{"compound": "ordered W₀.₅Mo₀.₅S₂", "system": "ultrathin sheet, in-plane strain: +0.75%, biaxial", "method": "DFT-PBE", "electron effective mass [mₑ]": 0.39}
{"compound": "CsFeW₂O₈ (cesium iron tungsten oxide)", "space_group": "P3̄c1, no. 165", "method": "PBE+U", "largest atomic spin magnetic moment [μ_B]": 4.380}
{"compound": "intermetallic Cd₃In", "space_group": "Immm, no. 71", "system": "+1.6% uniaxial deformation along [100]", "method": "PBEsol+D3(BJ)", "remark": "doubtful", "average Fermi velocity [10⁵ m/s]": 12.55, "E_strain [meV per atom]": 2.076}
{"compound": "GaAlN2", "space_group": "P3m1", "method": "DFT (LDA)", "cell parameter a [Å]": 3.119, "unit cell dimension c [Å]": 5.053, "ρ [g/cm^3]": 4.864, "avg. NN distance r_NN [Å]": 1.893}
{"compound": "Nb₂CAl MAX phase", "space_group": "P6₃/mmc, no. 194", "method": "MACE-MPA-0 (machine-learned potential)", "remark": "without LO-TO splitting", "top zone-centre optical mode [cm⁻¹]": 537}
{"compound": "Cs2LiSbCl6", "space_group": "P4/mmm", "system": "P4/mmm order with 33% unlike pairs", "method": "DFT-PBEsol", "relative energy vs. Fm3̄m ordering [meV per atom]": 60.67}
{"compound": "WGePbO₆", "space_group": "P2, no. 3", "system": "lattice parameters set to ZrGePbO₆ values", "method": "DFT-PBEsol", "remark": "doubtful", "electron effective mass [mₑ]": 1.70}
{"compound": "SbFeO₂F₂", "space_group": "C2/c, no. 15", "system": "(100)-plane biaxial strain: +2%", "method": "DFT-PBEsol", "remark": "doubtful", "electron effective mass [mₑ]": 6.26}
{"compound": "SnPtS₂Se₂", "space_group": "Pm, no. 6", "system": "+2.4% uniaxial deformation along [010], cell otherwise fixed", "method": "PBE+D3(BJ)", "E_strain [meV per atom]": 5.285, "longitudinal stress in uniaxial tension (+) or compression (−) [GPa]": 3.278}
{"compound": "NiAs-type TiS", "system": "(0001)-plane biaxial strain: +0.75%", "method": "PW91", "DOS near E_F (about ±0.2 eV) [states/eV per atom]": 0.607, "average Fermi velocity [10⁵ m/s]": 2.762}
{"compound": "intermetallic Ni₄AgCuSn₂", "space_group": "R3̄m, no. 166", "method": "PW91", "DOS near E_F (about ±0.2 eV) [states/eV per atom]": 0.574}
{"compound": "ordered Ge₀.₆Sn₀.₄Te", "space_group": "C2/m, no. 12", "method": "PET-MAD-S 1.6 (machine-learned potential)", "remark": "without LO-TO splitting", "top zone-centre optical mode [cm⁻¹]": 124}
{"compound": "intermetallic AlCu", "space_group": "P1̄, no. 2", "method": "DFT-PBE", "ΔE_f [eV/atom]": -0.22, "lab value": "AlCu (C2/m): formation enthalpy -9.5 kcal/mol (298 K)"}
{"compound": "intermetallic AgIn₃", "space_group": "P6₃/mmc, no. 194", "method": "DFT-PBEsol", "ΔE_f [eV/atom]": 0.10}
{"compound": "B2 NiAl", "system": "at 4 gigapascals", "method": "DFT-PBEsol", "DOS near E_F (about ±0.2 eV) [states/eV per atom]": 0.398, "average Fermi velocity [10⁵ m/s]": 7.561, "directionally averaged bare plasma frequency [eV]": 7.357, "ρ × λ (directional average) [10⁻¹⁶ Ω m²]": 7.153}
{"compound": "Zn₄Se₂STe", "space_group": "Pm, no. 6", "system": "(010)-plane biaxial strain: -1.5%", "method": "HSE06@PBE", "calculated minimum direct band gap [eV]": 1.890}
{"compound": "BaSrSbCl", "space_group": "P4/mmm, no. 123", "system": "lattice parameters set to BaSrAsCl values", "method": "DFT-r2SCAN", "bulk modulus [GPa]": 49}
{"compound": "GeSb₂Te₄", "system": "ultrathin sheet", "method": "rev-vdW-DF2", "remark": "doubtful", "electron affinity [eV]": 4.98}
{"compound": "ordered Mg₀.₇₅Zn₀.₂₅O", "space_group": "Cmmm, no. 65", "method": "rigid-ion Morse (force field)", "bulk modulus [GPa]": 173}
{"compound": "B₂NP", "space_group": "P4̄m2, no. 115", "method": "DFT-PBE", "C13 [GPa]": 108.4, "C33 [GPa]": 492.4, "C44 [GPa]": 239.9}
{"compound": "4H-SiC", "space_group": "P63mc", "system": "+2.4% uniaxial strain along [1-100]", "method": "DFT-r2SCAN", "mean high-frequency relative permittivity": 6.672, "lab value": "unstrained SiC (4H, P63mc): electronic permittivity 6.78 (along c)"}
{"compound": "Sr₂BN₂I", "space_group": "R3̄m, no. 166", "method": "PET-OMAD-S (machine-learned potential)", "atomic volume [Å³ per atom]": 22.7, "lab value": "Sr2BN2I (P21/m): volume 23.97 Å³/atom (diffraction)"}
{"compound": "Ba2ZrSnO6", "space_group": "P4/mmm", "method": "MACE-MPA-0+D3(BJ) (machine-learned potential)", "ΔE_f [eV/atom]": -2.97}
{"compound": "MgZnHf₂O₆ (magnesium zinc hafnium oxide)", "space_group": "R3, no. 146", "method": "PW91", "calculated minimum direct band gap [eV]": 4.687}